Calculated properties

| Crystal | Space group | Case | Functional | Magnetic moment per atom [Bohr magnetons per atom] | measured |
|---|---|---|---|---|---|
| MnGaGe | P4/nmm | -3.6% biaxial strain in the (100) plane | DFT-LDA | 0.55 | unstrained MnGaGe (P4/nmm): saturation moment per atom = 0.5533 μB (4.2 K, saturation magnetization) |